zinc-blende AlP (F-43m), +1.5% [001] uniaxial strain
functional: DFT (PBE)
ε(0): 10
experimental value: unstrained AlP (F-43m): static permittivity = 9.8 (compilation)

InPS4 (I-4), +1.5% biaxial strain in the (100) plane, other dimensions held
functional: DFT (PBEsol)
ε(0): 9

ScTlS2 (P63/mmc), (10-10)-plane biaxial strain: -1.2%
functional: DFT (PBE)
ε(0): 28

cubic perovskite LiBaF3
functional: DFT (PBE)
ε(0): 19
experimental value: static permittivity = 11.71 (cubic)

GeSi3C4 (P3m1), (0001)-plane biaxial strain: -1%
functional: DFT (PBEsol)
ε(0): 11

YPS4 (I-4)
functional: DFT (PBE)
ε(0): 14

cubic SrTiO3, at 8 gigapascals
functional: DFT (PBEsol)
ε(0): 269
experimental value: SrTiO3 (cubic, Pm-3m) at ambient pressure: static permittivity = 320 (298 K)

InGaAl2N4 (I-4), at 7.5 gigapascals
functional: DFT (PBEsol)
ε(0): 10

MgZnO2 (R-3m), +3% strain along [11-20], no Poisson relaxation
functional: DFT (r2SCAN)
ε(0): 19

AlBN2 (P3m1)
functional: DFT (PBEsol)
ε(0): 10

InAlO3 (R3m)
functional: DFT (PBE)
ε(0): 11

alpha-cristobalite SiO2, [001]–[100] shear strain: +2.25%
functional: DFT-LDA
ε(0): 4
experimental value: unstrained SiO2 (cristobalite, P41212): static permittivity = 3.81 (ceramic, microwave frequency)

CaZn2P2 (P-3m1), -2% biaxial strain in the (0001) plane
functional: DFT (PBEsol)
ε(0): 19

willemite-II Si3N4 (I-43d)
functional: DFT (PBEsol)
ε(0): 10
experimental value: Si3N4 (amorphous): static permittivity = 7 (low-frequency)

α-quartz GeO2 (P3121)
functional: DFT-LDA
ε(0): 6
experimental value: GeO2 (P42/mnm): static permittivity = 14.5 (single crystal, in the basal plane, infrared reflectance)

In2YAlN4 (Pm)
functional: DFT (PBEsol)
remark: doubtful
ε(0): 13

SnSiO4 (P-421m)
functional: DFT (PBE)
ε(0): 17

Al2PAs (R3m), +1.2% biaxial strain in the (0001) plane
functional: DFT (PBEsol)
ε(0): 11

BaSrO2 (R-3m), (0001)-plane biaxial strain: -3%
functional: DFT (PBE)
remark: doubtful
ε(0): 29

delafossite ScCuO2 (R-3m), at 1.5 gigapascals
functional: DFT (PBEsol)
ε(0): 13

MgCdZn2O4 (Amm2), (001)-plane biaxial strain: +2.4%
functional: DFT (PBE)
remark: doubtful
ε(0): 10

Cu2WO4 (Fd-3m)
functional: DFT (PBEsol)
remark: doubtful
ε(0): 14

ScInN2 (P3m1)
functional: DFT (PBEsol)
ε(0): 13

hexagonal ZnTiO3
functional: DFT (PBE)
ε(0): 28
experimental value: static permittivity = 20 (at 1 MHz)

α-AlF3 (R-3c), (0001)-plane biaxial strain: +3%
functional: DFT (PBEsol)
ε(0): 5
experimental value: unstrained AlF3 (R-3c): static permittivity = 6

MgZnTe2 (P-4m2), +1% biaxial strain in the (001) plane
functional: DFT (PBEsol)
ε(0): 10

cubic BAs
functional: DFT (PBE)
ε(0): 10

Mg4HfSiO8 (F-43m)
functional: DFT (PBEsol)
ε(0): 9

CH (P-3m1), [11-20]–[1-100] shear strain: +1.5%
functional: PBE+D3(BJ)
ε(0): 4

MgO (Fm-3m), -1.6% [111] uniaxial strain
functional: DFT-LDA
ε(0): 9
experimental value: unstrained MgO (periclase, Fm-3m): static permittivity = 9.8

HfGeO4 (Cmmm)
functional: DFT-LDA
ε(0): 19

HfZrO4 (I-4m2)
functional: DFT (PBEsol)
ε(0): 14
experimental value: Hf0.5Zr0.5O2 (orthorhombic Pca2_1 (ferroelectric), Pca21): static permittivity = 32 (film, 10 nm, 300 K, capacitance-electric field measurement)